Calculated properties

According to SevenNet-0 (machine-learned potential), La$_2$PbHfO$_6$ (R-3, no. 148) has an isotropic shear modulus μ (Hill approximation) of 37.60 GPa, a VRH-averaged elastic modulus E of 98.03 GPa, an elastic tensor component C$_{11}$ of 181.1 GPa, an elastic tensor component C$_{12}$ of 100.1 GPa, an elastic tensor component C$_{13}$ of 34.33 GPa and an elastic tensor component C$_{33}$ of 105.6 GPa.

According to EAM (force field), TiWCu4 (F-43m) has an isotropic shear modulus μ (Hill approximation) of 66.31 GPa, a VRH-averaged elastic modulus E of 173.9 GPa, an elastic tensor component C$_{11}$ of 223.5 GPa, an elastic tensor component C$_{12}$ of 119.2 GPa, an elastic tensor component C$_{44}$ of 77.88 GPa and an isotropic Poisson ratio (VRH) of 0.312.

At the GFN1-xTB (tight binding) level, Al4PAs3 (R3m) shows an isotropic shear modulus μ (Hill approximation) of 30.14 GPa, a VRH-averaged elastic modulus E of 78.76 GPa, an elastic tensor component C$_{11}$ of 115.8 GPa, an elastic tensor component C$_{12}$ of 47.82 GPa, an elastic tensor component C$_{13}$ of 39.87 GPa and an elastic tensor component C$_{33}$ of 123.7 GPa.

According to PBEsol, NaZnAs (P4/nmm, no. 129) has an isotropic shear modulus μ (Hill approximation) of 23.38 GPa, a VRH-averaged elastic modulus E of 59.17 GPa, an elastic tensor component C$_{11}$ of 100.4 GPa, an elastic tensor component C$_{12}$ of 15.45 GPa and an elastic tensor component C$_{13}$ of 21.21 GPa.

At the PET-OMat-S (machine-learned potential) level, Rb (Im-3m, no. 229) shows an isotropic shear modulus μ (Hill approximation) of 0.60 GPa, a VRH-averaged elastic modulus E of 1.72 GPa, an elastic tensor component C$_{11}$ of 4.14 GPa, an elastic tensor component C$_{12}$ of 3.63 GPa, an elastic tensor component C$_{44}$ of 1.06 GPa and an isotropic Poisson ratio (VRH) of 0.425. Measurements on it find a shear modulus of 0.91 GPa (bcc, 298 K), a Young's modulus of 2.35 GPa (bcc), a C11 of 2.96 GPa (bcc), a C12 of 2.44 GPa (single crystal, 298 K), a C44 of 1.7 GPa (bcc, 298 K) and a Poisson's ratio of 0.352 (Voigt-Reuss-Hill average of measured elastic constants).

At the PET-OMat-S (machine-learned potential) level, Co6ZrNiGe5 (P-6m2) shows an isotropic shear modulus μ (Hill approximation) of 81.32 GPa, a VRH-averaged elastic modulus E of 210.6 GPa, an elastic tensor component C$_{11}$ of 274.8 GPa, an elastic tensor component C$_{12}$ of 114.5 GPa, an elastic tensor component C$_{13}$ of 98.08 GPa and an elastic tensor component C$_{33}$ of 376.7 GPa.

According to SevenNet-l3i5+D3(BJ) (machine-learned potential), ordered Mg$_{0.2}$Hg$_{0.2}$Zn$_{0.6}$S (R3m, no. 160) has an isotropic shear modulus μ (Hill approximation) of 21.12 GPa, a VRH-averaged elastic modulus E of 57.39 GPa, an elastic tensor component C$_{11}$ of 95.92 GPa, an elastic tensor component C$_{12}$ of 54.74 GPa, an elastic tensor component C$_{13}$ of 47.57 GPa and an elastic tensor component C$_{33}$ of 117.3 GPa.

According to r2SCAN, alpha-Ga$_2$O$_3$ (R-3c, no. 167) has an isotropic shear modulus μ (Hill approximation) of 103.8 GPa, a VRH-averaged elastic modulus E of 271.3 GPa, an elastic tensor component C$_{11}$ of 412.0 GPa, an elastic tensor component C$_{12}$ of 186.6 GPa and an elastic tensor component C$_{13}$ of 137.3 GPa. Measurements on Ga2O3 (R-3c) find a Young's modulus of 283.4 GPa (film, (0001) face, nanoindentation). Measurements on Ga2O3 (β, C2/m) find a shear modulus of 88 GPa (Voigt average from measured single-crystal stiffnesses).

According to MACE-MPA-0 (machine-learned potential), B$_2$PN (P-4m2, no. 115) (remark: doubtful: it relaxed to a cell whose proportions differ from the given one's by over 8%) has an isotropic shear modulus μ (Hill approximation) of 89.49 GPa, a VRH-averaged elastic modulus E of 227.7 GPa, an elastic tensor component C$_{11}$ of 242.0 GPa, an elastic tensor component C$_{12}$ of 58.39 GPa, an elastic tensor component C$_{13}$ of 177.4 GPa and an elastic tensor component C$_{33}$ of 376.5 GPa.

According to PBEsol, lonsdaleite (C) has an isotropic shear modulus μ (Hill approximation) of 533.3 GPa, a VRH-averaged elastic modulus E of 1148 GPa, an elastic tensor component C$_{11}$ of 1218 GPa, an elastic tensor component C$_{12}$ of 108.0 GPa and an elastic tensor component C$_{13}$ of 18.94 GPa. Measurements on C (diamond, Fd-3m) find a shear modulus of 535 GPa (Voigt-Reuss-Hill average) and a Young's modulus of 1141 GPa (natural diamond).

According to SevenNet-l3i5 (machine-learned potential), ordered ZnSe$_{0.5}$Te$_{0.5}$ (P2, no. 3) has an isotropic shear modulus μ (Hill approximation) of 22.78 GPa and a VRH-averaged elastic modulus E of 60.18 GPa.

According to PET-MAD-S 1.6 (machine-learned potential), ordered InP$_{0.5}$Sb$_{0.5}$ (R3m, no. 160) has an isotropic shear modulus μ (Hill approximation) of 23.10 GPa, a VRH-averaged elastic modulus E of 60.29 GPa, an elastic tensor component C$_{11}$ of 84.56 GPa, an elastic tensor component C$_{12}$ of 34.48 GPa, an elastic tensor component C$_{13}$ of 32.02 GPa and an elastic tensor component C$_{33}$ of 98.50 GPa.